Simulation summary

| compound | symmetry | case | functional | result | expt. |
|---|---|---|---|---|---|
| AlPSe3 | R3 | - | rVV10 | elastic constant C13 8.96 GPa; elastic constant C33 34.68 GPa; elastic constant C44 5.83 GPa; Poisson's ratio (Voigt–Reuss–Hill average) 0.372 | - |
| Al2GaN5Sc2 | R3m | germanium-for-aluminum substitution (site 2 of 2), site fraction 1/8 | vdW-DF3-opt2 | ΔE_sub 4.05 eV | - |
| As3Ga6NP2 | Pm | aluminum-for-gallium substitution (site 6 of 6), site fraction 1/12 | MACE-MPA-0 (machine-learned potential) | ΔE_sub -0.33 eV | - |
| AlRh2Ti | I4/mmm | neutral titanium-on-aluminum antisite, 32-atom supercell | HSE06 | average DOS within approximately ±0.4 eV of the Fermi level 0.344 states/eV per atom | - |
| Ba3O9PbTi2 | P-3m1 | neutral lead-on-titanium antisite, supercell size: 30 atoms, reference: pure elements | SevenNet-0+D3(BJ) (machine-learned potential) | defect formation enthalpy ΔH_f 7.26 eV | - |
| Al7Co5Ni2 | C2/m | neutral cobalt-on-nickel antisite, supercell size: 28 atoms, reference: pure elements | r2SCAN | defect formation enthalpy ΔH_f 0.37 eV | - |
| C3Ti2W2(0 0 1) | C2/m | 15.4 Å slab | HSE06 | calculated band gap 0.00 eV | - |
| GdNbO4 (gadolinium orthoniobate) | C2/c | - | r²SCAN50 | calculated largest gap near E_F 8.412 eV; calculated energy of the lowest unoccupied state relative to the highest occupied state 8.412 eV; largest local spin magnetic moment μ_spin 6.976 Bohr magnetons | band gap 4.93 eV (monoclinic fergusonite, powder, UV-vis diffuse reflectance) |